| Formula | Space group | Case | observed | Functional | Remark | Result |
|---|---|---|---|---|---|---|
| DyCr4Zn3O12 | Im-3 | - | - | PBE+U | - | unit-cell edge length a 7.427 angstrom |
| Co7Ta6 μ phase | - | +6.75% shear strain between [11-20] and [1-100] | - | DFT-PBEsol | - | mean nearest-neighbour distance 2.456 angstrom; shortest bond length from Ta to its first coordination sphere 2.555 angstrom; longest Ta bond length in the first coordination shell 3.198 angstrom |
| MoN2Ru | P-3m1 | - | - | PET-OMat-S (machine-learned potential) | - | heat of formation 0.04 eV/atom |
| TiTaSi4 | F222 | +1.5% uniaxial strain along [100] | - | AM05 | - | theoretical energy band gap 0.00 eV |
| Pb7SnS4Se4 | Cmmm | - | - | DFT-PBEsol | - | unit-cell edge length a 8.458 angstrom; unit cell dimension b 16.91 angstrom; cell parameter along the c axis 5.980 angstrom; density 7.815 g/cc; mean nearest-neighbour distance 2.971 angstrom |
| NaLiSi2 | Imm2 | - | - | SCAN | - | theoretical energy band gap 0.30 eV |
| GaTe | - | freestanding sheet, +1.5% biaxial strain in its plane | - | DFT-PBEsol | without LO-TO splitting | highest Γ-point phonon frequency 284 1/cm |
| Pt2Te6V | - | freestanding sheet | - | vdW-DF-cx | - | heat of formation -0.08 eV/atom |
| AlIn3N4 | Pm | -1.5% uniaxial strain along [010] | - | DFT-PBE | - | unit-cell edge length a 5.618 angstrom; unit cell dimension b 3.393 angstrom; cell parameter along the c axis 6.043 angstrom; density 6.162 g/cc; mean nearest-neighbour distance 2.034 angstrom; shortest bond length from In to its first coordination sphere 2.128 angstrom |
| MgO2Zn | R-3m | -3% biaxial strain in the (0001) plane | - | DFT-PBEsol | - | energy difference ΔE with respect to the unstrained lattice 20.94 meV per atom; mean in-plane stress σ_∥ (positive = tensile) -12.04 GPa |
| Ga2AsSb | R3m | +4.5% uniaxial strain along [0001] | - | DFT-r2SCAN | - | average lateral strain -0.715 % |
| GaIn2P2Sb | Imm2 | - | - | SCAN | - | atomic volume 26.4 Å^3/atom |
| rhombohedral KNbO3 | - | - | - | WC | - | theoretical energy band gap 2.35 eV |
| PbCdS2 | P4/mmm | at 1.5 GPa | - | DFT-PBEsol | - | atomic volume 23.0 Å^3/atom |
| GePd2Sn | Pmn21 | -2% uniaxial strain along [100] | - | DFT-r2SCAN | - | density of states within about 0.2 eV of the Fermi energy 0.232 states/eV per atom; energy difference ΔE with respect to the unstrained lattice 1.341 meV per atom; uniaxial stress σ (positive in tension) -1.054 GPa |
| Ge2O7PbV | Ama2 | - | - | PBE+U | - | maximum atom-resolved spin moment 1.070 Bohr magnetons |
| AlBBaF2O3 | P-62c | +0.75% uniaxial strain along [0001] | unstrained AlBBaF2O3 (P-62c): a = 4.888, c = 9.403 Å (single crystal, 296 K, single-crystal X-ray diffraction) | DFT-r2SCAN | - | unit-cell edge length a 4.882 angstrom; cell parameter along the c axis 9.416 angstrom; density 4.462 g/cc; mean nearest-neighbour distance 1.730 angstrom; shortest bond length from O to its first coordination sphere 1.374 angstrom; longest O bond length in the first coordination shell 1.374 angstrom |
| GeO8Si2Ti | P3m1 | at 5 GPa | - | rSCAN | doubtful | m_e* 5.24 m₀ |
| corderoite (Hg3S2Cl2) | I213 | - | - | PET-OMAD-S (machine-learned potential) | - | lowest optical phonon frequency at Γ (imaginary shown as negative) 23.70 1/cm |
| HfMoSe4 | Cmmm | - | - | DFT-HSE06 | - | theoretical energy band gap 0.00 eV |
| AlCoRuSn | P4mm | - | - | TPSS | - | theoretical energy band gap 0.00 eV |
| L21 Co2FeIn | - | at 3 GPa | - | DFT-PBE | - | magnetic moment 1.28 μB/atom |
| AgCu3Ni2 | Pm | +2.4% biaxial strain in the (001) plane, other dimensions held | - | DFT-PBEsol | - | theoretical energy band gap 0.00 eV |
| Zr2RhAuSn2 | R3m | - | - | DFT (LDA) | - | direction-averaged hole mass m_h (harmonic mean) 0.563 m₀ |
| Cu2CoSnS4 | C2 | - | - | PET-OMat-S (machine-learned potential) | - | bulk modulus B_0 73 GPa |
| ZnO | F-43m | +1.8% shear strain between [001] and [110] | - | DFT (LDA) | - | lowest optical phonon frequency at Γ (imaginary shown as negative) 401.0 1/cm |
| Ga2SeS | P-6m2 | -2.4% uniaxial strain along [1-100], other dimensions held | - | PBE+D3(BJ) | - | mean nearest-neighbour distance 2.399 angstrom; shortest bond length from Se to its first coordination sphere 2.441 angstrom; longest Se bond length in the first coordination shell 2.450 angstrom |
| Ge | Ia-3 | - | - | GFN1-xTB (tight binding) | - | density of states within about 0.2 eV of the Fermi energy 0.176 states/eV per atom; energy per atom referenced to the P43212 structure -13.72 meV per atom |
| Co2IrPtSi4 | Pm | - | - | DFT-PBEsol | - | density of states within about 0.2 eV of the Fermi energy 0.271 states/eV per atom |
| CdPbSe2 | Pmn21 | - | - | rSCAN | doubtful: it includes the strain energy of another functional's geometry | heat of formation -0.63 eV/atom |
| NaMgF3 | Pnma | - | refractive index = 1.364 (orthorhombic perovskite (neighborite), at 589 nm) | DFT-PBEsol | - | lowest optical phonon frequency at Γ (imaginary shown as negative) 89.48 1/cm; mean clamped-ion dielectric constant 1.958; long-wavelength refractive index n_∞ averaged over polarisation directions 1.399 |
| CrFeLa2O6 | R-3 | - | - | DFT-PBEsol | doubtful | atomic volume 10.9 Å^3/atom |